Calculated properties

r²SCANh+SOC predicts that Ti2CN4 [P-3m1] has a calculated bandgap energy of 1.79 eV.
DFT (PBEsol) gives Sr2PtCuAs2 [#187] a c33 of 92.08 GPa, a c44 of 33.05 GPa, a Drude plasma energy ħω_p averaged over directions of 3.574 eV, an ωp (basal plane) of 4.348 eV, a c-axis Drude plasma frequency of 0.716 eV and a ρ × λ (directional average) of 26.23 10⁻¹⁶ Ω m².
r²SCAN+rVV10 gives HgGeS [#156] (+2.4% biaxial strain in the (0001) plane) a calculated bandgap energy of 0.54 eV.
r2SCAN meta-GGA gives Nb2O5 (niobia) [#12] (remark: doubtful: a label or description may not fit the structure that was computed) a G_Hill of 24.84 GPa and a VRH Young's modulus of 65.89 GPa. As measured, Nb2O5 (P2/m) has a shear modulus of 58.5 GPa (polycrystal, 295 K, sonic resonance). As measured, Nb2O5 (phase not stated) has a Young's modulus of 180 GPa (298 K).
r²SCAN+rVV10 gives PbInFeF6 [#156] (remark: doubtful) an average electron effective mass of 8.23 m_e.
HSE06 hybrid DFT predicts that Fe3RuGa12 [#38] has a ρ_calc of 7.179 g cm⁻³, an average nearest-neighbor distance ⟨dNN⟩ of 2.367 angstrom, a cell parameter a of 6.524 angstrom, a unit-cell edge length b of 8.861 angstrom, a unit-cell edge length c of 8.845 angstrom and an average distance from Fe to its 9 nearest neighbors of 2.456 angstrom.
DFT (PBEsol) gives In5As4Sb [#82] (+2.4% shear strain between [001] and [110]) a lowest zone-center optical phonon frequency (negative if imaginary) of 52.25 1/cm.
r²SCAN0 gives MgZnO2 [P4/nmm] a calculated minimum direct band gap of 5.970 eV. When MgZnO2 (alloy, P63mc) is measured, the band gap is 4.5 eV (film).
HSE06 hybrid DFT gives FrScO2 [P63/mmc] a V/N of 16.8 Å³/atom.
HSEsol gives YCu2Si2 [#139] a calculated bandgap energy of 0.00 eV.
r2SCAN meta-GGA predicts that Sr2Pt2Si3Ge3 [C2] has an average distance from Ge to its 4 nearest neighbors of 2.605 angstrom and an average distance from Si to its 4 nearest neighbors of 2.526 angstrom.
DFT (PBEsol) gives Ti2TaNbC4 [#47] a Debye temperature from elastic constants of 771.8 K.
M06-SX predicts that CuAl3P2Se2 [P-4m2] (+2% biaxial strain in the (001) plane) has a calculated bandgap energy of 2.09 eV.
HSE06 hybrid DFT gives LaYRu2Ge2Si4 [#38] a heat of formation of -0.76 eV atom⁻¹.
WC gives RuAu [#164] an average DOS within approximately ±0.2 eV of the Fermi level of 0.779 states/eV per atom and a Fermi velocity averaged over the Fermi surface of 4.712 10⁵ m/s.
r2SCAN meta-GGA gives KNaIn2I2Br2 [P2/m] a heat of formation of -1.25 eV atom⁻¹.
r2SCAN meta-GGA predicts that Ca2LaBiO6 [#12] (remark: without LO-TO splitting) has a highest phonon wavenumber at q = 0 (without LO–TO splitting) of 639 1/cm.
DFT-LDA gives ScGe [Cmcm] (+0.8% biaxial strain in the (001) plane) an average DOS within approximately ±0.2 eV of the Fermi level of 0.493 states/eV per atom, a Fermi velocity averaged over the Fermi surface of 4.506 10⁵ m/s, a strain energy per atom of 1.390 meV per atom and a half-trace of the in-plane stress tensor (compression negative) of 1.673 GPa.
PET-MAD-S 1.6 (machine-learned potential) gives Hf4CN2 [#119] a c44 of 132.4 GPa, a Poisson's ratio from the Hill-averaged bulk and shear moduli of 0.195, a longitudinal sound velocity vl (polycrystalline) of 5.409 km s⁻¹, an isotropic aggregate VS of 3.330 km s⁻¹ and a Debye temperature from elastic constants of 459.3 K.
r²SCAN+SOC predicts that Lu2InSn3O6 [#12] has an average DOS within approximately ±0.4 eV of the Fermi level of 0.124 states/eV per atom.
rVV10 predicts that ZrTeHBr [#160] has a calculated minimum direct band gap of 1.644 eV.
DFT (PBEsol) predicts that MgAgSe2O6 [#12] has a heat of formation of -1.07 eV atom⁻¹.
r²SCAN+rVV10 predicts that CaPdRuGe2 [I-4m2] has a heat of formation of -0.67 eV atom⁻¹.
r2SCAN meta-GGA gives Ca2SeTe [#160] a V/N of 39.5 Å³/atom.